Y2Ir2O7 (Fd-3m): theory against experiment

### Highest zone-center phonon (calculated without LO-TO splitting)
| source | value | notes |
|---|---|---|
| experiment | 700 cm⁻¹ | polycrystal, 295 K, Raman scattering |
| r²SCAN | 677 cm⁻¹ | calculated |

### Band gap
| source | value | notes |
|---|---|---|
| experiment | 0.4 eV | optical conductivity at low temperature |
| r2SCAN+rVV10 | 0.00 eV | calculated |
| AM05 | 0.00 eV | calculated |
| HSE | 0.00 eV | calculated |
| GGA-PBEsol | 0.00 eV | calculated |
| r2SCAN-L | 0.00 eV | calculated |
| r²SCAN | 0.00 eV | calculated |

### Curie-Weiss temperature
| source | value | notes |
|---|---|---|
| experiment | -386 K | pyrochlore, polycrystal, modified Curie-Weiss fit |
| experiment | -138 K | pyrochlore |
| r²SCAN | 222 K | calculated |

### Lattice constant a
| source | value | notes |
|---|---|---|
| experiment | 10.2 Å | pyrochlore, ceramic, XRD Rietveld refinement |
| experiment | 10.17 Å | 295 K, powder X-ray diffraction |
| experiment | 10.176 Å | polycrystal, 295 K |
| experiment | 10.245 Å | pyrochlore, polycrystal, 298 K, powder XRD Rietveld |
| r²SCAN | 10.16 Å | calculated |
| GGA-PBEsol | 10.11 Å | calculated |